{"compound": "β-Fe2PO5", "system": "+0.8% axial strain in the [001] direction", "method": "PBEsol", "average volume per atom [A^3/atom]": 11, "measured": "unstrained Fe2PO5 (I41/amd): volume 11.08 Å³/atom (293 K, diffraction)"}